BaLaFeTaO6 (Cm) was studied in BLYP, where its net magnetic moment μ equals 0.4 Bohr magnetons per atom. HP1-silicon disulfide (-2.4% [001] uniaxial strain) was studied in GLLB-SC, where its calculated band gap Eg equals 5.5 eV. Within r2SCAN, Zr2TiCo3Cu6 (Cmmm) is found to have an average DOS within approximately ±0.4 eV of the Fermi level of 0.374 states/eV per atom and an energy per atom referenced to the Fmmm atomic arrangement of 1.112 meV atom⁻¹. Mn2Au3 (I4/mmm) (+3% biaxial strain in the (001) plane) was studied in LDA, where its calculated band gap Eg equals 0.0 eV. pyrochlore lead metastannate (at a pressure of 4 GPa) was studied in HISS, where its average DOS within approximately ±0.4 eV of the Fermi level equals 0.288 states/eV per atom. Within r2SCAN, ordered YSc0.5Al0.5N2 (Cmmm) is found to have a polycrystalline transverse sound velocity of 4.873 km/s and a θD from the mean sound velocity of 689.4 K. MgY2Ni4Si3 (P-4m2) was studied in HSE06, where its average DOS within approximately ±0.2 eV of the Fermi level equals 0.384 states/eV per atom. Within LDA, LuZrInAl (P4mm) is found to have a calculated band gap Eg of 0.0 eV. Within r2SCAN, Pb2ZrSnO6 (Pmm2) is found to have an effective mass of electrons of 0.35 m₀. GeSi6C3 (R3m) (at 4.5 GPa) was studied in SCAN+rVV10, where its average DOS within approximately ±0.2 eV of the Fermi level equals 0.283 states/eV per atom. Within PBEsol, KHgF3 (Pm-3m) is found to have a mass density of 5.319 g/cm³, an average nearest-neighbour interatomic distance of 2.450 Å, a unit cell dimension a of 4.525 Å and a ⟨d⟩ from the Hg site to its 6 NNs of 2.262 Å. Within MS1, Hf2ZrN (Cmmm) is found to have an average DOS within approximately ±0.2 eV of the Fermi level of 0.402 states/eV per atom and a ⟨vF⟩ of 4.388 10⁵ m/s. W2Mn3Au (P63/mmc) was studied in PBEsol, where its polycrystalline transverse sound velocity equals 2.182 km/s and its θD from the mean sound velocity equals 311.2 K. Ru3Ir (Pmm2) was studied in LAK (remark: doubtful: it includes the strain energy of another functional's geometry), where its heat of formation equals 0.0 eV atom⁻¹. Hf4AlC3 (P63/mmc) was studied in HSE06 (remark: doubtful: it includes the strain energy of another functional's geometry), where its heat of formation equals -1.0 eV atom⁻¹. Cu3AsS4 (I-42m) (at 6 GPa) was studied in r2SCAN, where its calculated smallest direct gap equals 0.371 eV. When Cu3AsS4 (I-42m) at ambient pressure is measured, the band gap is 1.2 eV.